Computed values

[PET-MAD-S 1.6 (machine-learned potential)] S5SnW in I4mm: mean atomic volume = 31 A^3/atom
[HSE06] NPr in Fm-3m, +1% biaxial strain in the (001) plane (remark: doubtful: the cells may be in different spin or electronic states, so their differences needn't come from the stated change): computed band gap Eg = 0.0 eV; vs expt.: unstrained NPr (Fm-3m): smallest direct gap 1.03 eV (optical absorption edge)